compound & space group & case & theory & result & experimental value \\
\hline
GeSb₂S₂Te₂ & Cm & at a pressure of 1.5 GPa & r²SCAN & volume per atom 28.7 Å^3/atom & - \\
cubic BiAlO₃ & - & input structure in space group R3̄m & PBEsol & heat of formation -2.15 eV per atom & - \\
GaAl₂P₃ & P3m1 & -1.5% (112̄0) biaxial strain & PBEsol & direction-averaged hole mass m_h (harmonic mean) 0.295 mₑ; total energy per atom referenced to zero strain 5.256 meV atom⁻¹; mean in-plane stress (negative in compression) -2.721 GPa & - \\
Bi₂ScSbSe₂Te₄ & - & freestanding sheet & PBE & lattice parameter along the a axis 4.238 Å; cell parameter along the b axis 7.421 Å; mean nearest-neighbour distance 2.911 Å; z_max − z_min of the atomic positions 7.277 Å & - \\
A7 Sb & - & at a pressure of 6 GPa & PBEsol & volume change -9.975 % & - \\
Ta2Se5 & Pmmn & - & PBEsol & volume per atom 31.0 Å^3/atom & - \\
CoW3 & Fm-3m & - & LDA & electronic DOS in a window of about ±0.2 eV centered on the Fermi energy 1.081 states/eV per atom; average v_F 2.504 10⁵ m/s; spin polarization ratio near the Fermi energy -23.73 %; largest single-site spin moment (m_max) 0.904 μB & - \\
Cu2Se & Pn-3m & - & PBEsol & theoretical band gap 1.65 eV & Cu2Se (cubic, Fm-3m): band gap 1.4 eV (indirect) \\
SnSi₆C₇ & R3m & uniaxial strain ε = -1.5% along [0001] & PBEsol & volume per atom 11.0 Å^3/atom & - \\
hexagonal CdSe & - & - & BLYP & volume per atom 31.6 Å^3/atom & volume 28.05 Å³/atom (diffraction) \\
CaCuV4O12 & P-1 & +0.75% biaxial strain in the (001) plane & LDA & theoretical band gap 0.00 eV & - \\
LiAlO2 & P41212 & - & PBEsol & C33 171.5 GPa; C44 59.27 GPa; ν_H 0.278; polycrystalline longitudinal sound velocity 7.867 km s⁻¹; speed of sound (shear waves, polycrystal) 4.361 km s⁻¹; θ_D from the mean sound velocity 661.4 K & LiAlO2 (phase not stated): Debye temperature 676 K (calorimetric, low-temperature heat capacity) \\
RuMnCoSi & F4̄3m & - & vdW-DF-cx & electronic DOS in a window of about ±0.2 eV centered on the Fermi energy 0.543 states/eV per atom; average v_F 1.752 10⁵ m/s; spin polarization ratio near the Fermi energy 98.24 %; largest single-site spin moment (m_max) 2.877 μB & - \\
LuYNi4Si4 & C2/m & +1.5% biaxial strain in the (001) plane, other dimensions held & WC & electronic DOS in a window of about ±0.2 eV centered on the Fermi energy 0.625 states/eV per atom & - \\
Ga₂TeSe & P6̄m2 & P6̄m2 site ordering, fraction of unlike pairs = 30% & PET-MAD-S 1.6+D3(BJ) (machine-learned potential) & volume per atom 27.3 Å^3/atom & - \\
K2TaNbO6 & P4/mmm & +1.2% shear strain between [100] and [001] & PBEsol & theoretical band gap 1.56 eV & unstrained KTa0.5Nb0.5O3 (alloy): band gap 3.6 eV \\
HfSnS4 & P21/c & - & PET-OMat-S (machine-learned potential) & volume per atom 22.9 Å^3/atom & - \\
zinc-blende AlP & F4̄3m & - & r²SCAN & theoretical band gap 1.93 eV & band gap 2.45 eV (300 K) \\
Sb2Se3 & - & sheet, +2% uniaxial strain along a shortest lattice vector & PBEsol & in-plane lateral strain -1.174 % & - \\
chalcopyrite CuGaSe₂ & - & - & PBE & lattice parameter along the a axis 5.672 Å; lattice constant c 11.26 Å; mass per unit volume 5.339 g/cm^3; mean nearest-neighbour distance 2.440 Å & a = 5.6 Å (chalcopyrite, X-ray diffraction), density 5.56 g/cm³ (chalcopyrite) \\
MgMo₄Al & C2/m & -1.2% (001) biaxial strain & PBE & theoretical band gap 0.00 eV & - \\
EuGe₂ & P6/mmm & +3% (0001) biaxial strain & LDA & net magnetic moment μ 2.28 Bohr magnetons per atom & - \\
GeSiN₂O & Cm & - & HSE06 & theoretical E_g (direct) 5.496 eV & - \\
Ni₂SeS & P6̄m2 & uniaxial strain ε = +2% along [11̄00] & SevenNet-l3i5 (machine-learned potential) & volume per atom 14.4 Å^3/atom & - \\